Calculated properties

HfSiN$_{2}$O (P2$_{1}$); PBE; frequency of the lowest Γ-point optical mode (negative values denote imaginary frequencies) 110.0 cm^-1; average electronic part of the relative permittivity 3.968; zero-frequency electronic refractive index (directional average) 1.992
InBSi (P6$_{3}$/mmc); PBEsol; DOS within ~0.2 eV of E$_{F}$ 0.242 states/eV per atom
cubic strontium stannate, at 2.5 GPa; rigid-ion Morse (force field); cell volume per atom 13.3 Å³ per atom [measured: SrSnO3 (Pnma) at ambient pressure: volume 13.07 Å³/atom (diffraction)]
NaNbS$_{2}$ (P6$_{3}$/mmc); GW (G₀W₀@PBEsol); computed bandgap energy 0.96 eV
hexagonal PtSn, ε_[0001] = -1%, uniaxial; r²SCAN; average strain perpendicular to the loading direction 0.281 %
RuAg$_{3}$ (Cmmm); PBEsol; DOS within ~0.2 eV of E$_{F}$ 0.758 states/eV per atom; average Fermi velocity 4.554 10⁵ m/s; spin polarization ratio near the Fermi energy -8.67 %; highest spin magnetic moment among all atomic sites 0.697 μB
KLaZr2O6 (P4/mmm); optB88-vdW; formation energy -3.67 eV/atom
silica (I4/mmm); r²SCAN; m$_{e}$* 0.61 m_e [measured: SiO2 (amorphous): electron mass 0.5 m_e (film, tunnelling effective mass, thermally grown thin oxide, Fowler-Nordheim tunnelling)]
gallium phosphide (F$\bar{4}$3m), fixed InP cell; GFN1-xTB (tight binding); speed of sound (longitudinal, polycrystalline) 4.632 km s⁻¹; transverse sound velocity v$_{t}$ of the polycrystalline aggregate 2.996 km s⁻¹; Debye temperature from elastic constants 327.7 K [measured: unstrained GaP (cubic, F-43m): Debye temperature 445 K (300 K)]
TiNbNi4Al2 (P4/mmm); PET-OMat-S (machine-learned potential); C44 82.12 GPa
Ta$_{3}$V$_{7}$Si$_{6}$ (P$\bar{6}$2m); PBEsol; DOS within ~0.4 eV of E$_{F}$ 0.761 states/eV per atom
Ga$_{4}$SeS$_{3}$ (P3m1), ε$_{biax}$ = +1.6% in the (0001) plane; PBE+D3(BJ); strain along the (0001) plane normal -0.900 %
W$_{2}$SSe$_{3}$ (P$\bar{6}$m2), P$\bar{6}$m2 ordering, 15% unlike pairs; HSE06@PBE; computed bandgap energy 1.14 eV
rock-salt titanium nitride (Fm$\bar{3}$m), ε_[001] = +1.6%, uniaxial; PBEsol; cell volume per atom 9.4 Å³ per atom [measured: unstrained TiN (Fm-3m): volume 9.49 Å³/atom (diffraction)]
SnSiO$_{4}$ (C2), ε_[001] = +1%, uniaxial; MS2; computed bandgap energy 3.35 eV
tetragonal WO3 (P4/ncc), -3% uniaxial strain along [110]; PBEsol (remark: doubtful); m$_{e}$* 0.30 m_e [measured: unstrained WO3 (P21/c): electron mass 0.9 m_e (298 K, approximate value)]
TiSiC2 (P63mc); WC (remark: doubtful: it includes the strain energy of another functional's geometry); formation energy -0.13 eV/atom
TiSiN$_{2}$O (Cc), ε$_{biax}$ = +2.4% in the (001) plane; MACE-MPA-0+D3(BJ) (machine-learned potential) (remark: doubtful: it relaxed to a cell whose proportions differ from the given one's by over 8%); frequency of the lowest Γ-point optical mode (negative values denote imaginary frequencies) 133.8 cm^-1
CuTlSe2 (I-42d), +1.5% biaxial strain in the (001) plane, other dimensions held; PBE+U; energy difference ΔE with respect to the unstrained lattice 3.464 meV atom⁻¹; average in-plane stress (tensile positive) 1.377 GPa
rock-salt TiC (Fm-3m), +2% uniaxial strain along [001], other dimensions held; PBEsol; DOS within ~0.2 eV of E$_{F}$ 0.153 states/eV per atom; average Fermi velocity 5.607 10⁵ m/s; energy difference ΔE with respect to the unstrained lattice 5.472 meV atom⁻¹; uniaxial stress (+ tensile, − compressive) 9.987 GPa
cesium tin(IV) iodide (Fm$\bar{3}$m); PBE; B$_{0}$ 7 GPa
Pb$_{2}$SSe (P4/mmm); MACE-MPA-0 (machine-learned potential) (remark: without LO-TO splitting); highest-frequency Γ mode without LO–TO splitting 91 cm^-1
WMoSi$_{4}$ (P4/mmm); PBEsol; (ρλ)_c 41.11 10⁻¹⁶ Ω m²
YAsTeSe (R3m); PBEsol; calculated density 5.821 g/cm³; mean nearest-neighbor separation 2.811 angstrom; length of lattice vector a 4.331 angstrom; unit-cell edge length c 19.52 angstrom; ⟨d⟩ from the As site to its 3 NNs 2.598 angstrom
Fe$_{6}$Cd$_{2}$CN (P4/mmm); SevenNet-0 (machine-learned potential); cell volume per atom 11.6 Å³ per atom
Ba$_{4}$MnCoO$_{6}$ (Cc); r²SCAN; magnetic moment per atom 0.17 Bohr magnetons per atom
Ta3Nb3Sn2 (Pmm2), -2% uniaxial strain along [100]; PBEsol; DOS within ~0.2 eV of E$_{F}$ 1.064 states/eV per atom; energy difference ΔE with respect to the unstrained lattice 6.163 meV atom⁻¹; uniaxial stress (+ tensile, − compressive) -5.791 GPa
tin (Pm$\bar{3}$m); PBEsol; cell volume per atom 27.9 Å³ per atom [measured: Sn (I41/amd): volume 27.05 Å³/atom (diffraction)]
SrPbTi$_{2}$O$_{6}$ (P4/mmm), -3% strain along [001], no Poisson relaxation; WC (remark: doubtful); m$_{e}$* 0.60 m_e
CaSnTi$_{2}$O$_{6}$ (Pmm2); MACE-MPA-0 (machine-learned potential); cell volume per atom 14.0 Å³ per atom
Mg$_{3}$PAs (Pmm2); PBEsol; modulus of rigidity (Hill average) 29.60 GPa; polycrystalline Young's modulus (Hill) 74.37 GPa
ZnIn2Te4 (I-4), at 1.5 GPa; PBEsol; m$_{h}$* (harmonic average over directions) 0.161 m_e